Q: What does GFN1-xTB (tight binding) give for Ga4As3P (P-43m)?
A: The atomic volume is 24 Å³/atom.

Task: estimate the PET-OMat-S (machine-learned potential) result for monoclinic Al3Ga2In3P3N5 (Cm).
Answer: atomic volume 16 Å³/atom

Task: estimate the PET-OMAD-S+D3(BJ) (machine-learned potential) result for monoclinic ordered AlTe0.375Se0.375S0.25 (Pm).
Answer: atomic volume 25 Å³/atom

Task: estimate the DFT (r2SCAN) result for In6SbAs2P3 (P31m).
Answer: atomic volume 28 Å³/atom

Q: What does DFT (LDA) give for La3Sc (Pm-3m)?
A: The atomic volume is 30 Å³/atom.

Task: estimate the PET-OMat-S (machine-learned potential) result for orthorhombic PdPtSi2 (Pmn2_1).
Answer: atomic volume 15 Å³/atom

Q: What does MACE-MPA-0 (machine-learned potential) give for orthorhombic CuCoSi2 (Pmn2_1)?
A: The atomic volume is 12 Å³/atom.

Q: What does PET-OMat-S+D3(BJ) (machine-learned potential) give for rhombohedral ordered InGa0.5Al0.5S3 (R3)?
A: The atomic volume is 20 Å³/atom.

Q: What does PET-OMat-S (machine-learned potential) give for Ta2Ag3W3 (R-3m)?
A: The atomic volume is 17 Å³/atom.

Q: What does PET-MAD-S 1.6 (machine-learned potential) give for MgLu2 (R32)?
A: The atomic volume is 27 Å³/atom.

Q: What does PBE+D3(BJ) give for monoclinic ZrHf2S5Se (Cm)?
A: The atomic volume is 22 Å³/atom.

As measured, Ga2Hf (I41/amd) has a volume of 17.36 Å³/atom (diffraction).
Task: estimate the PET-OMAD-S (machine-learned potential) result for tetragonal Ga2Hf (I4_1/amd).
Answer: atomic volume 17 Å³/atom

Q: What does DFT-PBEsol give for trigonal ordered ZnS0.5Te0.5 (P3m1)?
A: The atomic volume is 23 Å³/atom.

Q: What does DFT-PBE give for SnMgO2 (P4/nmm)?
A: The atomic volume is 14 Å³/atom.

Task: estimate the SevenNet-l3i5 (machine-learned potential) result for LuTiB2O6 (R-3).
Answer: atomic volume 10 Å³/atom

Task: estimate the MACE-MPA-0 (machine-learned potential) result for cubic Fe3GeC (Pm-3m).
Answer: atomic volume 11 Å³/atom

Task: estimate the DFT-PBEsol result for hexagonal Ba2Cs (P6_3/mmc).
Answer: atomic volume 63 Å³/atom

Task: estimate the DFT-PBEsol result for ScInN2 (P4/mmm).
Answer: atomic volume 12 Å³/atom

Q: What does PET-OMAD-S (machine-learned potential) give for monoclinic ordered CuBr0.5Cl0.5 (Cm)?
A: The atomic volume is 20 Å³/atom.

Task: estimate the DFT-PBE result for Y3ScO6 (R3).
Answer: atomic volume 14 Å³/atom

Q: What does rigid-ion Morse (force field) give for trigonal AlCu2ScO4 (P-3m1)?
A: The atomic volume is 11 Å³/atom.

Task: estimate the DFT-PBE result for cubic Cu3Co (Pm-3m).
Answer: atomic volume 12 Å³/atom

Q: What does DFT-PBEsol give for Pb5S3SeTe (R3m)?
A: The atomic volume is 28 Å³/atom.

Task: estimate the DFT-PBE result for tetragonal Ni2SrAs2 (I4/mmm).
Answer: atomic volume 18 Å³/atom

Q: What does PET-OMAD-S (machine-learned potential) give for trigonal Mg3SSe2 (P3m1)?
A: The atomic volume is 25 Å³/atom.

Task: estimate the PET-OMAD-S (machine-learned potential) result for InGa2P3 (P63mc).
Answer: atomic volume 22 Å³/atom

Q: What does DFT-PBEsol give for cubic Si5C3 (P-43m)?
A: The atomic volume is 12 Å³/atom.

When YOCl (P4/nmm) is measured, the volume is 16.75 Å³/atom (diffraction).
Task: estimate the DFT (LDA) result for YOCl (P4/nmm).
Answer: atomic volume 16 Å³/atom

In the lab, ZnLiP (F-43m) shows a volume of 16.08 Å³/atom (diffraction).
Q: What does PET-MAD-S 1.6 (machine-learned potential) give for Nowotny–Juza ZnLiP?
A: The atomic volume is 16 Å³/atom.

Task: estimate the DFT-PBE result for hexagonal PbInNa2 (P6_3/mmc).
Answer: atomic volume 32 Å³/atom

Task: estimate the DFT-PBEsol result for K4CdAsP (R3m).
Answer: atomic volume 36 Å³/atom

Task: estimate the rigid-ion Morse (force field) result for BaSr2Sn3O9 (P-3m1).
Answer: atomic volume 14 Å³/atom